First-principles data

Calculations on Au6In2Sb (C2/m) with HSE06 hybrid DFT yield an average volume per atom of 20 Å³/atom.
Calculations on SmRuGe (P4/nmm) (lattice parameters set to SmFeGe values) with DFT (PBEsol) yield a N(E) within ~0.2 eV of EF of 3.616 states/eV per atom, a spin polarization around the Fermi energy of 86.73 % and a maximum spin magnetic moment on a single atom of 5.629 Bohr magnetons.
With r2SCAN meta-GGA, we obtain for Co2WSi3 (P-4m2) a GH of 114.5 GPa, a VRH Young's modulus of 292.2 GPa, a stiffness matrix element C11 of 396.4 GPa, a stiffness matrix element C12 of 104.5 GPa and a stiffness matrix element C13 of 145.4 GPa.
With r²SCAN+rVV10, we obtain for CrMoS4Cl (P4/nmm) (remark: without LO-TO splitting) a highest phonon wavenumber at q = 0 (without LO–TO splitting) of 500 cm⁻¹.
Calculations on Rh5Pd (P-3m1) with r2SCAN meta-GGA yield an average volume per atom of 14 Å³/atom.
With DFT-LDA, we obtain for Kr (P63/mmc) (-1% uniaxial strain along [1-100]) a conduction-band effective mass of 0.39 m_0. Experiment gives unstrained Kr (solid, Fm-3m) an electron mass of 0.5 m_e (from Wannier series of methyl iodide impurity, impurity absorption spectra).
Calculations on MoTlOF2 (Imma) (Imma ordering) with RPA@r²SCAN (remark: doubtful: it includes the strain energy of another functional's geometry) yield an E_f of -1.7 eV per atom.
With DFT (PBEsol), we obtain for CeLi2Zn3 (P6/mmm) an E_f of -0.1 eV per atom.
Calculations on Lu2NiGa (P4/mmm) with MACE-MPA-0 (machine-learned potential) yield a min. optical phonon freq. at Γ (imag. as negative) of 58.68 cm⁻¹.
Calculations on BeSnZnSe3 (P3m1) with r2SCAN meta-GGA (remark: doubtful: it relaxed to a cell whose proportions differ from the given one's by over 8%) yield a theoretical lowest direct band-gap energy E_dir of 1.914 eV.
Calculations on Sr2HfBiO6 (P-1) with SevenNet-0 (machine-learned potential) yield a GH of 58.56 GPa, a VRH Young's modulus of 152.7 GPa, an isotropic Poisson ratio (VRH) of 0.304, a longitudinal wave velocity of the polycrystalline aggregate of 5.357 km s⁻¹, a S-wave velocity of the polycrystalline material of 2.844 km s⁻¹ and a Debye temperature ΘD from the average sound velocity of 382.8 K.
Calculations on hexagonal close-packed Al (under uniaxial strain of +0.8% in the [0001] direction) with HSE06 hybrid DFT yield a theoretical VBM–CBM gap of 0.0 eV. Measurements on unstrained Al (phase not stated) find a band gap of 0 eV (a metal, no gap).
Calculations on InGaWO6 (P-31c) with DFT (PBEsol) yield a stiffness matrix element C33 of 205.2 GPa, a stiffness matrix element C44 of 66.61 GPa, an isotropic Poisson ratio (VRH) of 0.315, a longitudinal wave velocity of the polycrystalline aggregate of 5.963 km s⁻¹, a S-wave velocity of the polycrystalline material of 3.098 km s⁻¹ and a Debye temperature ΘD from the average sound velocity of 458.3 K.
Calculations on SrMg5 (P6/mmm) with HSE06 hybrid DFT yield a N(E) within ~0.2 eV of EF of 0.524 states/eV per atom.
Calculations on LiMgPtBi (F-43m) with r2SCAN meta-GGA yield a N(E) within ~0.2 eV of EF of 0.166 states/eV per atom, a mean Fermi velocity ⟨vF⟩ of 7.023 10⁵ m/s, a GH of 20.65 GPa, a VRH Young's modulus of 57.19 GPa, a stiffness matrix element C11 of 95.85 GPa and a stiffness matrix element C12 of 75.84 GPa.
Calculations on In2AsPS6 (Imm2) with N12-SX yield a theoretical VBM–CBM gap of 2.1 eV.
Calculations on BS (Fmm2) with DFT-LDA yield a hole effective mass (harmonic mean over directions) of 0.665 m_0. Measurements on BS (R-3m) find a hole mass of 0.93 m_e (in the basal plane, 295 K, micro-ARPES).
Calculations on Pt2Co3Rh (Pmm2) with r2SCAN meta-GGA yield an E_f of -0.1 eV per atom.
With PET-OMat-S (machine-learned potential), we obtain for AlCo2Cu5 (C2/m) (remark: without LO-TO splitting) a highest phonon wavenumber at q = 0 (without LO–TO splitting) of 318 cm⁻¹.
Calculations on BaSrCo4P8 (P4/mmm) (+1% (001) biaxial strain) with DFT (PBEsol) (remark: doubtful) yield a strain energy per atom of 2.134 meV per atom.
Calculations on YSc2GaN4 (P1) (ordered P1 structure with 50% unlike-atom pairs) with r2SCAN meta-GGA yield an E_f of -1.6 eV per atom.
With mBJ, we obtain for InGeS3 (C2/m) (at 1 GPa) (remark: doubtful) a hole effective mass (harmonic mean over directions) of 1.087 m_0.
Calculations on Hg3Zn5S5Se3 (P3m1) (-0.5% (0001) biaxial strain) with SOGGA yield an average volume per atom of 22 Å³/atom.
Calculations on PbRuO3 (Pnma) with DFT-LDA yield a total magnetic moment per atom of 0.1 μB/atom.